First-principles data

| Formula | Symmetry | System | Functional | Remark | Result | measured |
|---|---|---|---|---|---|---|
| wolframite InTaO4 | P2/c | - | SCAN | - | cell volume per atom 12 Å3/atom | volume = 11.98 Å³/atom (diffraction) |
| orthorhombic WTe2 | - | - | DFT-HSE06 | without LO-TO splitting | top zone-centre optical mode 250 1/cm | - |
| Nowotny chimney-ladder Mn15Si26 | - | - | PBE0 | - | calculated band-gap energy 0.5 eV | band gap = 0.7 eV (single crystal, thermal gap, extrapolated to 0 K, corrected for MnSi precipitates, resistivity vs temperature) |
| cubic CsPbCl3 | - | - | DFT-PBEsol | - | cell volume per atom 35 Å3/atom | volume = 35.22 Å³/atom (diffraction) |
| monoclinic TlGaSe2 | C2/c | cell and ions relaxed in r2SCAN+rVV10 | DD-r2SCANH with spin-orbit coupling | - | calculated band-gap energy 1.9 eV | band gap = 1.93 eV |
| D022 NbAl3 | I4/mmm | - | rVV10 | - | cell volume per atom 16 Å3/atom | - |
| D03 Fe3Al | - | - | rVV10 | - | cell volume per atom 12 Å3/atom | - |
| chalcopyrite LiGaTe2 | - | - | DFT-HSE06 | - | calculated Eg (direct) 2.57 eV | band gap = 2.31 eV (chalcopyrite) |
| wulfenite (PbMoO4) | I4_1/a | - | DFT-PBEsol | - | calculated band-gap energy 2.6 eV | - |
| CaCu5-type LaNi5 | - | - | vdW-DF3-opt2 | - | rigidity modulus μ of the isotropic aggregate 60.8 GPa; effective isotropic Young modulus Y 160 GPa; isotropic Poisson's ratio 0.317; C11 215 GPa; C12 116 GPa; C13 95.9 GPa | shear modulus = 55.5 GPa (single crystal), Young's modulus = 162.8 GPa (0 K, resonant ultrasound), Poisson's ratio = 0.31 (ultrasound), C11 = 190 GPa (hexagonal), C12 = 96.9 GPa (hexagonal), C13 = 84.8 GPa (hexagonal) |
| SmRh2 | Fd-3m | - | B3LYP | - | unit-cell parameter a 7.647 Å | a = 7.537 Å (powder X-ray diffraction at room temperature) |
| hexagonal Ni2P | - | - | vdW-DF2 | - | unit-cell parameter a 6.035 Å; length of lattice vector c 3.516 Å | a = 5.865 Å (Fe2P type, XRD) |